Simulation summary

| Formula | Symmetry | System | Method | Remark | Result | experiment |
|---|---|---|---|---|---|---|
| Li3Mg3Hg2 | P-6m2 | - | PBEsol | doubtful | DOS near E_F (about ±0.4 eV) 0.338 states/eV per atom | - |
| Pb4SO3 | - | sheet | PBE | - | m_e* 0.41 mₑ | - |
| ZrO2 | P42/nmc | (100) surface, 5.4 Å film | PBE0@PBE | - | E_vac − E_VBM 6.5 eV | - |
| ordered YSc0.5In0.25Ga0.25N2 | Cm | - | r2SCAN | - | m_e* 0.34 mₑ | - |
| CaGa2(10-10) | P63/mmc | 15.3 Å thick layer | LDA | - | work function Φ 4.5 eV | - |
| CoNiGe2Si2 | R3m | Al incorporated on the Co sublattice (AlCo), substituted fraction x = 1/4 | PBEsol | - | a-axis lattice constant 3.937 Å; lattice parameter c 19.34 Å; mean dopant-site bond length (CN = 8) 2.540 Å; per-atom volume change ΔV/V_0 4.679 % | - |
| wurtzite GaP | P63mc | (11-20) surface, 5.7 Å film | WC | - | E_vac − E_VBM 5.7 eV | GaP (F-43m): ionisation energy 6 eV (approximate) |
| GeSi2N4 | Pm | Al incorporated on the Ge sublattice (AlGe) (site 1 of 2), substituted fraction x = 1/4 | PET-OMat-S (machine-learned potential) | - | substitutional energy -1.6 eV | - |
| rock salt scandium monoantimonide | Fm-3m | - | PBE | - | DOS near E_F (about ±0.2 eV) 0.183 states/eV per atom; Fermi-surface average of v_F 6.590 10⁵ m/s | - |
| LiVO2 | P4/mmm | Pd incorporated on the Li sublattice (Pd(Li)), substituted fraction x = 1/8 | WC | - | DOS near E_F (about ±0.4 eV) 0.567 states/eV per atom; net μ_spin per cell 0.000 μB; maximum local spin moment 1.424 μB | - |
| CuBiSCl2 | Cmcm | neutral Bi-on-S antisite, 30-atom cell | PBE+D3(BJ) | - | maximum displacement of a host atom from its unrelaxed position 0.812 Å | - |
| ordered SrHf0.5Ti0.5O3 | I4/m | Nb incorporated on the Hf sublattice (NbHf), substituted fraction x = 1/4 | revPBE | doubtful: the moment doesn't fit the electron count, so bands are partly filled on this k-mesh | net μ_spin per cell 0.543 μB; maximum local spin moment 0.115 μB | - |
| CaHfTe3 | Pnma | - | PBEsol | - | formation energy per atom -1.1 eV per atom | - |
| SiSSe | P3m1 | 2D form, 2 layers thick | LDA | doubtful | E_vac − E_VBM 5.9 eV | - |
| Zr2CN(10-10) | P-3m1 | 5.6 Å thick layer | PBE | - | work function Φ 3.1 eV | - |
| Ba3P4 | Cc | neutral H interstitial defect (H(i)), phosphorus-rich, 28 atoms/cell | r2SCAN | - | E_form 0.8 eV | - |
| ordered Al0.25In0.75N | P-43m | Fe incorporated on the Al sublattice (FeAl), substituted fraction x = 1/4 | r2SCAN | - | substitutional energy 3.3 eV | - |
| YNbO4 (yttrium orthoniobate) | P2/c | - | r2SCAN | - | mean interatomic distance between yttrium and its 8 nearest neighbouring atoms 2.363 Å | - |
| NaCl-type hafnium(IV) carbide(001) | - | 20.7 Å thick layer | PBE | - | work function Φ 4.2 eV | HfC (Fm-3m): work function 4.63 eV |
| MnP-type palladium monogermanide(010) | Pnma | 3.5 Å thick layer | PET-OMAD-S (machine-learned potential) | - | surface energy per unit area 1.1 J/m2 | - |
| AlB5N6 | P31m | - | PBEsol | - | V/N 7 Å3/atom | - |
| ordered PbS0.5Se0.5(11-20) | R-3m | 8.6 Å thick layer | PBE | - | electron affinity χ 3.4 eV | - |
| ZrSiO4 | I-4m2 | (100) surface, 3.8 Å film | PBE | - | mean distance to the closest neighbouring atom 1.775 Å; film thickness (nucleus to nucleus) 2.610 Å; minimum nearest-neighbour distance 1.681 Å | - |
| AuGaSTe(11-20) | R3m | 4.3 Å thick layer | PBE | - | E_vac − E_VBM 5.5 eV | - |
| BN (boron nitride) | P-6m2 | - | r²SCAN0 | - | computed widest DOS gap near the Fermi level E_F 6.777 eV; computed HOMO-LUMO energy gap ΔE_HL 6.777 eV | optical gap 6.04 eV (deep-UV cryogenic micro-photoluminescence of the exciton) |
| K2PdCl6 | Fm-3m | (111) surface, 5.7 Å film | r2SCAN | - | electron affinity χ 5.5 eV | - |
| WMoC | P21/c | (001) surface, 9.1 Å film | PBE | - | work function Φ 4.3 eV | - |
| Ge5C | P3m1 | neutral C vacancy, 24-atom cell | r2SCAN | - | mean outward relaxation of the nearest neighbours around the defect -0.207 Å; maximum displacement of a host atom from its unrelaxed position 1.245 Å | - |
| Nb2AlC MAX phase | P63/mmc | neutral Al vacancy (VAl), 32-atom host supercell | PBEsol | - | mean outward relaxation of the nearest neighbours around the defect -0.013 Å; maximum displacement of a host atom from its unrelaxed position 0.074 Å | - |
| SrCaSi(001) | Pnma | 18.0 Å thick layer | PBEsol | - | E_vac − E_VBM 2.5 eV | - |
| KAlF4 (potassium aluminium tetrafluoride) | P4/mbm | - | PBEsol | - | a-axis lattice constant 5.044 Å; lattice parameter c 6.185 Å; calculated density 2.999 g cm⁻³; mean distance to the closest neighbouring atom 1.972 Å; mean interatomic distance between potassium and its 8 nearest neighbouring atoms 2.844 Å | a = 5.045, c = 6.159 Å (diffraction) |
| GaSe (gallium monoselenide) | P-6m2 | 2D form, 4 layers thick | PBE+D3(BJ) | - | cleavage energy 0.3 J/m2 | - |